Simulation summary

zincblende SiC / LDA / computed direct gap E_g,dir 4.536 eV; vs observed: smallest direct gap = 6.0 eV (3C, 298 K)
YAl3N4 (Pm-3m) / GW (G₀W₀@PBE) / computed direct gap E_g,dir 2.601 eV
O2 Sn1 Zn1 (Pm), P = 6 GPa / HSE06 (remark: doubtful: the gap is so narrow that the bands may be crossed or inverted) / computed direct gap E_g,dir 0.749 eV
C4 S1 Se1 Te2 Tl8 (R3m), -1% equibiaxial strain in (11-20) / HSE06 / computed direct gap E_g,dir 0.254 eV
La2O3 (P6/mmm), started as P321 / GW (G₀W₀@PBE) / computed direct gap E_g,dir 2.998 eV; vs observed: La2O3 (C-form, Ia-3): optical gap = 5.6 eV (film, onset of strong absorption, UV absorption edge)
Lu1 O4 Ta1 (Cmc2_1), P = 10 GPa / r2SCAN / computed direct gap E_g,dir 4.134 eV
K1 La1 O2 (P6_3/mmc), P = 1.5 GPa / r2SCAN / computed direct gap E_g,dir 1.847 eV
rutile HfO2 / PBEsol / computed direct gap E_g,dir 3.886 eV; vs observed: HfO2 (monoclinic, P21/c): smallest direct gap = 5.61 eV (powder, 300 K, diffuse reflectance)
O4 Si1 Ti1 (C2), +2% equibiaxial strain in (001) / HSE06+D3(BJ)-ATM / computed direct gap E_g,dir 5.488 eV
Hf3 Se5 Te1, 2D sheet, -0.8% uniaxial strain along the shortest lattice vector / LDA / computed direct gap E_g,dir 1.106 eV
ilmenite-type ZnSnO3 / PBE / computed direct gap E_g,dir 1.413 eV; vs observed: band gap = 3.7 eV (powder, optical absorption)
Hg1 O3 Si1 (C2/m) / mBJ / computed direct gap E_g,dir 1.655 eV
Sb2SeTe2, sheet, +1.6% biaxial strain in its plane / PBE / computed direct gap E_g,dir 0.842 eV
LuIn3O6 (R3) / PBE / computed direct gap E_g,dir 1.908 eV
Mg1 O2 Sn1 (P4mm) / HSE06@PBE / computed direct gap E_g,dir 2.923 eV
ordered Hf0.5Zr0.5O2 (P-4m2), (001) plane strained biaxially by -2.25%, remaining dimensions unchanged / HSE06@PBE / computed direct gap E_g,dir 6.472 eV